{"formula": "orthorhombic BaPd2Ga", "sg": "Pmmn", "xc": "SevenNet-l3i5 (machine-learned potential)", "remark": "without LO-TO splitting", "top zone-centre optical mode [cm-1]": 218}
{"formula": "trigonal CsScMnCl6", "sg": "P312", "xc": "PET-OMat-S (machine-learned potential)", "remark": "without LO-TO splitting", "top zone-centre optical mode [cm-1]": 302}
{"formula": "orthorhombic ThSeF2", "sg": "Pmmn", "xc": "SevenNet-l3i5 (machine-learned potential)", "remark": "without LO-TO splitting", "top zone-centre optical mode [cm-1]": 370}
{"formula": "orthorhombic Hf3VCo2Ge3", "sg": "Amm2", "xc": "PBEsol", "remark": "without LO-TO splitting", "top zone-centre optical mode [cm-1]": 313}
{"formula": "hexagonal MnGa2Al6", "sg": "P-62m", "xc": "HSE06", "remark": "without LO-TO splitting", "top zone-centre optical mode [cm-1]": 338}
{"formula": "triclinic C7H10O5", "sg": "P1", "case": "at 1 GPa", "xc": "MACE-MPA-0+D3(BJ) (machine-learned potential)", "remark": "without LO-TO splitting", "top zone-centre optical mode [cm-1]": 3249}
{"formula": "trigonal CdZn7S6Se2", "sg": "P3m1", "xc": "Stillinger-Weber (force field)", "remark": "without LO-TO splitting", "top zone-centre optical mode [cm-1]": 460}
{"formula": "monoclinic Ga2Al2NP3", "sg": "Cm", "xc": "PBEsol", "remark": "without LO-TO splitting", "top zone-centre optical mode [cm-1]": 573}
{"formula": "TiCuAl", "sg": "Imma", "xc": "MACE-MPA-0 (machine-learned potential)", "remark": "without LO-TO splitting", "top zone-centre optical mode [cm-1]": 425}
{"formula": "B1 indium monophosphide", "experimental value": "InP (zincblende, F-43m): highest zone-centre phonon 308.2 cm⁻¹ (4.2 K, quoted from earlier work)", "xc": "HSE06", "remark": "without LO-TO splitting", "top zone-centre optical mode [cm-1]": 151}
{"formula": "Cu5GaAl4", "sg": "P4/mmm", "xc": "PET-OMat-S (machine-learned potential)", "remark": "without LO-TO splitting", "top zone-centre optical mode [cm-1]": 354}
{"formula": "Nb5MoPt4", "sg": "P4/mmm", "xc": "SevenNet-l3i5 (machine-learned potential)", "remark": "without LO-TO splitting", "top zone-centre optical mode [cm-1]": 206}